| Formula | Symmetry | experiment | Theory | Volume [Å³ per atom] |
|---|---|---|---|---|
| AsCrKO$_{6}$ | P$\bar{1}$ | - | r2SCAN+rVV10 | 13.0 |
| Ga$_{4}$NiScSi | P4/mmm | - | DFT (r2SCAN) | 15.8 |
| CuHgSeI | Pna21 | - | r2SCAN+rVV10 | 27.6 |
| LiNiVO4 | Imma | - | DFT (PBE) | 10.0 |
| KPt2Si2 | I4/mmm | - | DFT (r2SCAN) | 19.1 |
| CaLuRh$_{3}$Si | R$\bar{3}$m | - | DFT (r2SCAN) | 16.8 |
| Au$_{2}$I$_{3}$Tl | C2/m | - | r2SCAN+rVV10 | 37.7 |
| Li2Zn3O4 | Pmn21 | - | DFT (r2SCAN) | 10.7 |
| AuInTm | P$\bar{6}$2m | - | DFT (r2SCAN) | 22.0 |
| CsS$_{3}$Ta | P2$_{1}$2$_{1}$2$_{1}$ | - | r2SCAN+rVV10 | 27.8 |
| CaCrCs$_{2}$F$_{6}$ | I4/mmm | - | r2SCAN+U | 17.5 |
| TbMg2 | P63/mmc | volume 26.26 Å³/atom (diffraction) | DFT (PBE) | 26.1 |